DFT results

Compound & Symmetry & System & observed & Functional & Remark & Result \\
\hline
Ga$_2$MnSe$_4$ & I$\bar{4}$ & -2.4% equibiaxial strain in (001) & - & DFT (r2SCAN) & - & net magnetization 0.71 μB per atom \\
ClH$_2$I$_3$La$_2$ & P3m1 & in the unit cell of Y$_2$H$_2$ClI$_3$ & - & HSE06+D3 & - & theoretical direct band gap 3.872 eV \\
ordered In$_{0.25}$Al$_{0.5}$Ga$_{0.25}$As$_{0.5}$Sb$_{0.5}$ & Pm & +1.5% (010) biaxial strain, out-of-plane dimension fixed & - & DFT (r2SCAN) & - & lowest ω$_{opt}$(Γ) (< 0 if imaginary) 46.85 cm^-1 \\
O$_3$Sr & Aea2 & pressure: 5 GPa & - & DFT (r2SCAN) & - & atomic volume 13.3 A^3/atom \\
AuBe$_2$GaSe$_4$ & I$\bar{4}$2m & - & - & DFT-PBEsol & - & lowest ω$_{opt}$(Γ) (< 0 if imaginary) 42.43 cm^-1 \\
HgNa$_2$Se$_2$ & I4/mmm & +1.6% equibiaxial strain in (001) & - & MN15 & - & theoretical direct band gap 3.665 eV \\
InNa$_2$S$_4$Sc & P$\bar{3}$m1 & - & - & PET-MAD-S 1.6 (machine-learned potential) & - & Hill-averaged shear modulus G$_H$ 28.96 GPa; isotropic Young's modulus in the Voigt–Reuss–Hill (VRH) scheme 73.51 GPa; elastic constant C$_{11}$ 112.5 GPa; elastic constant C$_{12}$ 34.59 GPa; elastic constant C$_{13}$ 23.26 GPa; elastic constant C$_{33}$ 94.51 GPa \\
MoTa$_3$ & Immm & pressure: 8 GPa & - & rSCAN & - & theoretical bandgap 0.00 eV \\
tetrataenite (FeNi) & - & - & Fe0.5Ni0.5 (alloy, Fm-3m): ordered moment = 2.6 μB (for Fe, neutron diffraction and magnetometry) & optPBE-vdW & - & D(E) averaged from about 0.2 eV below to about 0.2 eV above E$_F$ 0.645 states/eV per atom; ⟨v$_F$⟩ 4.434 10⁵ m/s; spin polarization around the Fermi energy -46.96 %; maximum local spin moment 2.632 μB \\
CuNbO$_3$ & C2/m & -2% equibiaxial strain in (001) & - & DFT-PBEsol & without LO-TO splitting & ω$_{max}$(Γ) 876 cm^-1 \\
Al$_5$As$_3$GaP$_3$ & P3m1 & - & - & r2SCAN+SOC & - & atomic volume 21.7 A^3/atom \\
Bi$_2$OS$_2$ & P4/nmm & +4.5% shear deformation between [001] and [100] & unstrained Bi2OS2 (tetragonal layered, CeOBiS2 type, P4/nmm): band gap = 0.99 eV (powder, diffuse reflectance) & HSE12+SOC & - & theoretical direct band gap 0.705 eV \\
HfNbTi2C4 & P2/m & - & - & hybrid DFT (HSE06) & - & theoretical bandgap 0.00 eV \\
Tl3Ga3SeS2Te3 & P1 & - & - & rVV10 & - & ρ 6.183 g/cm^3; average nearest-neighbor distance 2.541 angstrom; a 6.681 angstrom; lattice parameter b 6.835 angstrom; lattice parameter c 8.605 angstrom; average distance from the Tl site to its 4 nearest neighbors 2.975 angstrom \\
BeTe & F-43m & +1.5% uniaxial strain along [001], other dimensions held & - & GFN1-xTB (tight binding) & - & strain energy E$_s$ 2.135 meV per atom; uniaxial stress (tension positive) 2.104 GPa \\
CdHg2Zn2Se5 & R3m & - & - & DFT-PBEsol & - & Hill-averaged shear modulus G$_H$ 17.88 GPa; isotropic Young's modulus in the Voigt–Reuss–Hill (VRH) scheme 48.41 GPa; elastic constant C$_{11}$ 80.67 GPa; elastic constant C$_{12}$ 40.78 GPa; elastic constant C$_{13}$ 39.46 GPa; elastic constant C$_{33}$ 97.68 GPa \\
cubic AsB & F$\bar{4}$3m & +5.4% shear deformation between [110] and [001] & unstrained AsB (zinc blende, F-43m): smallest direct gap = 4.12 eV (300 K, spectroscopic ellipsometry) & DFT-PBEsol & - & theoretical direct band gap 2.487 eV \\
Cd$_5$HgS$_2$Te$_4$ & P3m1 & - & - & SOGGA & - & formation enthalpy -0.32 eV atom⁻¹ \\
F$_2$Li$_2$SSeSr$_2$ & P4mm & - & - & DFT-PBEsol & without LO-TO splitting & ω$_{max}$(Γ) 445 cm^-1 \\
MgPbSSe & P$\bar{4}$m2 & - & - & hybrid DFT (HSE06) & - & theoretical bandgap 1.56 eV \\
La2Al2SeS3 & Cm & - & - & DFT-PBEsol & - & v$_t$ (polycrystal) 2.983 km/s; θ$_D$ from elastic constants 351.1 K \\
BeCN$_2$ & I$\bar{4}$m2 & +2% [001] uniaxial strain & - & hybrid DFT (HSE06) & - & theoretical bandgap 4.94 eV \\
As$_2$B$_3$GaSb$_2$ & Cm & +2% [010] uniaxial strain & - & hybrid DFT (HSE06) & - & theoretical direct band gap 0.743 eV \\
Mg$_2$Pd$_3$Sb & P$\bar{3}$m1 & +1.2% equibiaxial strain in (0001) & - & vdW-DF & - & atomic volume 18.3 A^3/atom \\
AgBS$_2$ & I$\bar{4}$2d & -3% equibiaxial strain in (001) & - & HSE06+BSE & - & RI at 589 nm (incl. excitons) 2.853 \\
ordered In$_{0.4}$Ga$_{0.6}$As$_{0.4}$Sb$_{0.6}$ & R3m & -0.5% equibiaxial strain in (10$\bar{1}$0) & - & hybrid DFT (HSE06) & - & theoretical bandgap 0.00 eV \\
GeMgN$_2$ & I$\bar{4}$2d & - & - & DFT-PBEsol & - & elastic constant C$_{13}$ 135.8 GPa; elastic constant C$_{33}$ 176.3 GPa; elastic constant C$_{44}$ 134.8 GPa; ν$_{VRH}$ 0.284; speed of sound (longitudinal, polycrystalline) 7.693 km/s; v$_t$ (polycrystal) 4.228 km/s \\
BN & F-43m & +1.2% uniaxial strain along [001] & BN (hexagonal (layered), P63/mmc): smallest direct gap = 6.42 eV (film, 300 K, photocurrent excitation spectroscopy) & hybrid DFT (HSE06) & - & theoretical direct band gap 10.46 eV \\
AuCu$_4$In$_2$Sn & Pmm2 & - & - & MS-B86bl & doubtful: it includes the strain energy of another functional's geometry & ΔE$_{mix}$ vs. Pmm2 AuCu$_4$Sn$_3$ and Pmm2 AuCu$_4$In$_3$ -6.559 meV per atom \\
HfTiSn2C4 & P3m1 & -3% biaxial strain in the (11-20) plane & - & PBEsol+DMFT & - & maximum long-time d-shell magnetic moment in the paramagnetic phase 0.055 μB; largest instantaneous d-shell moment m$_{inst}$ 1.449 μB \\
ordered Ba$_{0.5}$Sr$_{0.5}$Ge$_2$P$_2$ & P2/m & - & - & rVV10 & - & formation enthalpy -0.45 eV atom⁻¹ \\
Ba$_2$F$_6$Sn & Immm & - & - & PBE0 & - & theoretical bandgap 5.87 eV \\